1. MgZn (P-6m2): r²SCAN (remark: without LO-TO splitting) highest zone-center phonon 262 cm-1
2. MgSO (R3m), -0.8% biaxial strain in the (0001) plane: HSE06 calculated smallest direct gap 0.497 eV
3. pyrite-type RuS2: PBEsol volume 14.5 Å³/atom [observed: volume = 14.72 Å³/atom (diffraction)]
4. Ba3WS6 (Fm-3m): r²SCAN electron effective mass 0.41 m_e
5. Mg3Hg3Zn2S8 (C2/m): PBE hole mass (harmonic mean over directions) 0.622 m_e
6. Pb2FeNbO6 (#25), moments aligned ferromagnetically: PBEsol volume 12.4 Å³/atom
7. Al4Se3S (P3m1), on the lattice of Ga4Se3S: HSE06@PBE calculated smallest direct gap 2.817 eV
8. GeSi3O8 (#12): r²SCAN+D3(BJ) calculated band gap 5.00 eV
9. RuSi2 (#191): PBEsol volume 13.1 Å³/atom
10. Al2BP3 (#156), same cell size and shape as Ga2BP3: PBEsol hole mass (harmonic mean over directions) 0.343 m_e
11. Zr3Fe2Si3 (#63): PBE magnetic moment 0.00 μB/atom
12. KInS2 (#166), under biaxial strain of -0.75% in the (0001) plane: PBEsol lattice constant a 3.848 Å, lattice constant c 21.80 Å, density 3.885 g/cm³, mean distance to the nearest neighbour 2.764 Å, shortest distance from S to its first shell of neighbours 2.643 Å, longest distance from S to its first shell of neighbours 2.643 Å [observed: unstrained KInS2 (α-NaFeO2 type, R-3m): a = 3.875, c = 21.794 Å (298 K)]